First-principles data

Compound  Symmetry  System  measured  Method  Remark  Result
Sr2Pt3LiBi4  P-4m2  -  -  r²SCAN  -  volume per atom 26 Å³ per atom
VTe2  P63mc  +0.75% biaxial strain in the (0001) plane  unstrained VTe2 (C2/m): volume 24.47 Å³/atom (diffraction)  r2SCAN+rVV10  doubtful  volume per atom 26 Å³ per atom
In2Hf2O7  C2/m  on the lattice of Ga2Hf2O7  -  G0W0+BSE  -  index of refraction at 589 nm (excitons included) 2.152
SnMoS4  I4_1md  -  -  r²SCAN  -  average DOS within approximately ±0.4 eV of the Fermi level 0.494 states/eV per atom
HfW3C2N2  R-3m  -  -  LDA  -  average DOS within approximately ±0.2 eV of the Fermi level 0.549 states/eV per atom
Mg2CdZnO4  Pm  +0.8% uniaxial strain along [100]  -  r²SCAN  -  theoretical lowest direct band-gap energy E_dir 1.944 eV
C3H3IO2  Cmce  pressurized to 1.5 GPa  C3H3IO2 (Cmce) at ambient pressure: volume 13.97 Å³/atom (213 K, diffraction)  r2SCAN+D3(BJ)  -  volume per atom 12 Å³ per atom
Y3Zn4Al2  C2/m  -  -  HSE06  -  theoretical energy gap 0.0 eV
O3-NaScO2  -  shear strain of +4.5% between the [0001] and [1-100] directions  -  PBEsol  -  median of the optical transition energies 8.077 eV; strain-induced change in total energy 3.962 meV per atom; shearing stress 2.478 GPa
wurtzite mercuric selenide  -  -  HgSe (α, F-43m): formation enthalpy -57 kJ/mol (298.15 K, third-law evaluation, uncertainty 20, torsion-effusion vapour pressure)  r²SCAN  -  formation enthalpy -0.3 eV/atom
Na4GaCl5  C2/m  -  -  r²SCAN  -  m_e* 1.45 mₑ
Ni3Cu3Sn2  Pmmm  -  -  PBEsol  without LO-TO splitting  highest phonon wavenumber at q = 0 (without LO–TO splitting) 237 cm^-1
CuPN2  I-42d  under biaxial strain of -0.8% in the (100) plane  -  HSE06  -  theoretical lowest direct band-gap energy E_dir 3.727 eV; strain-induced change in total energy 1.506 meV per atom; mean in-plane normal stress in the tension-positive convention -2.898 GPa
Bi4SeSTe4  C2/m  C2/m order with 100% unlike pairs  -  r2SCAN+D3(BJ)  -  hole effective mass m_h* harmonically averaged over directions 0.219 mₑ; ΔE vs. Pm order 0.133 meV per atom
Si2C3  Imma  +2.4% biaxial strain in the (010) plane  -  GFN1-xTB (tight binding)  doubtful: the k-mesh, or the interpolation on it, may be too coarse  average DOS within approximately ±0.2 eV of the Fermi level 0.214 states/eV per atom
Li3MoO3H3  R3  -  -  PBEsol  -  formation enthalpy -1.3 eV/atom